Computed values

Q: What does GLLB-SC give for T2-MgAl₂C₂ (No. 164) ((0001) biaxial strain, ε = -1.2%)?
A: The average electron effective mass is 0.38 mₑ.

Q: What does DFT-PBE give for PdPt₂Te₃ (palladium platinum telluride) (No. 36) ((001) biaxial strain, ε = -1%)?
A: The a-axis length is 4.214 Å, the lattice parameter b is 22.02 Å, the lattice constant c is 5.742 Å, the mass per unit volume is 10.96 g/cc, the ⟨d_NN⟩ is 2.793 Å and the minimum first-shell distance around Pd is 2.795 Å.

Q: What does PET-OMAD-S (machine-learned potential) give for Nb₅Ge₃ (niobium germanide) (No. 140)?
A: The enthalpy of formation is -0.55 eV atom⁻¹.

Q: What does PET-OMat-S (machine-learned potential) give for BaTeF₆ (No. 43) (uniaxial [010] strain of -2%)?
A: The E(ε) − E(0) is 1.114 meV/atom and the stress along the uniaxial loading direction (positive for tension) is -1.077 GPa.

Q: What does MACE-MPA-0 (machine-learned potential) give for In₂Al₂O₃S₃ (No. 146)?
A: The Hill shear modulus is 19.16 GPa, the E_VRH is 53.55 GPa, the second-order elastic constant C11 is 158.9 GPa, the second-order elastic constant C12 is 127.7 GPa, the second-order elastic constant C13 is 36.06 GPa and the second-order elastic constant C33 is 113.5 GPa.

Q: What does DFT-r2SCAN give for Hf₂Zr₃CN₄ (No. 166) ((0001) biaxial strain, ε = +0.5%)?
A: The a-axis length is 3.258 Å, the lattice constant c is 39.53 Å, the mass per unit volume is 9.582 g/cc, the ⟨d_NN⟩ is 2.290 Å, the minimum first-shell distance around N is 2.285 Å and the longest N–neighbour distance in the first coordination sphere is 2.310 Å.

When CaCl2 (Pnnm) is measured, the band gap is 10.5 eV (single crystal, XPS and quantum yield).
Task: estimate the r²SCAN+rVV10 result for CaCl₂ (calcium chloride) (No. 225).
Answer: computed min. direct gap 5.282 eV

Task: estimate the DFT-PBEsol result for beta-quartz GeO₂.
Answer: average electron effective mass 0.39 mₑ

Task: estimate the DFT-r2SCAN result for ordered Mg₀.₅Zn₀.₅O (No. 26) (uniaxial [100] strain of +1%).
Answer: cell volume per atom 11.8 Å³ per atom

Task: estimate the DFT (LDA) result for a sheet of Al5InTe3Se3 (remark: doubtful).
Answer: IP 5.54 eV

Task: estimate the DFT-PBE result for the Eu-Ag-Bi compound EuAgBi (No. 194).
Answer: net magnetic moment μ 2.34 μB per atom

Q: What does PET-MAD-S 1.6 (machine-learned potential) give for the Nb-Cu-Al compound Nb₂CuAl (No. 47) ((001) biaxial strain, ε = -1%)?
A: The cell volume per atom is 15.4 Å³ per atom.

Task: estimate the GLLB-SC result for Al4Te2SeS (P3m1) (+2% uniaxial strain along [1-100], other dimensions held).
Answer: average electron effective mass 0.44 mₑ

Q: What does PBE+U give for FeNi₇Ge₄O₁₆ (No. 2)?
A: The cell volume per atom is 11.1 Å³ per atom.

Task: estimate the TPSS result for K₄ZnP₂ (potassium zinc phosphide) (No. 20).
Answer: average electron effective mass 0.26 mₑ

Task: estimate the DFT-PBEsol result for a sheet of GaGe2SbS5 (on the lattice of ScGe2SbS5).
Answer: computed band gap E_g 0.62 eV

When unstrained Rb2SnCl6 (Fm-3m) is measured, the optical gap is 4.42 eV (powder, diffuse reflectance).
Q: What does DFT-HSE06 give for vacancy-ordered double perovskite Rb₂SnCl₆ (uniaxial [110] strain of +3%)?
A: The computed min. direct gap is 3.834 eV.

In experiments on unstrained SiC (6H, P63mc), the electron mass is 0.61 m_e.
Q: What does DFT-PBE give for 6H-SiC ((101̄0) biaxial strain, ε = +2%)?
A: The average electron effective mass is 0.51 mₑ.

Q: What does DFT-PBE give for a 2D sheet of SnSTe (lattice parameters set to MoSTe values)?
A: The ⟨d_NN⟩ is 2.811 Å, the z_max − z_min of the atomic positions is 4.750 Å and the average nearest-neighbor distance at the 6-coordinate Sn site is 2.950 Å.

Task: estimate the SevenNet-0 (machine-learned potential) result for ordered Ta₀.₅Nb₀.₅Co₂ (No. 187).
Answer: second-order elastic constant C44 38.43 GPa, Poisson's ratio (Voigt–Reuss–Hill average) 0.391, isotropic aggregate V_P 5.081 km s⁻¹, speed of sound (shear waves, polycrystal) 2.148 km s⁻¹ and Debye temperature Θ_D from the average sound velocity 309.4 K

Q: What does DFT-PBE give for MgGeN₂ (No. 156) (remark: doubtful: it includes the strain energy of another functional's geometry)?
A: The enthalpy of formation is -0.33 eV atom⁻¹.

Task: estimate the revPBE result for HfZrGeSiO₈ (No. 82) (-2.4% [001] uniaxial strain, lateral dimensions fixed).
Answer: computed min. direct gap 4.434 eV

Task: estimate the PET-OMat-S (machine-learned potential) result for CsPbClI₂ (No. 47).
Answer: Hill shear modulus 4.02 GPa, E_VRH 11.03 GPa, Poisson's ratio (Voigt–Reuss–Hill average) 0.373, isotropic aggregate V_P 2.083 km s⁻¹, speed of sound (shear waves, polycrystal) 0.938 km s⁻¹ and Debye temperature Θ_D from the average sound velocity 88.05 K

Measurements on AsS (P21/c) find a volume of 24.96 Å³/atom (293 K, diffraction).
Task: estimate the DFT-PBE result for AsS (Fm-3m).
Answer: cell volume per atom 19.3 Å³ per atom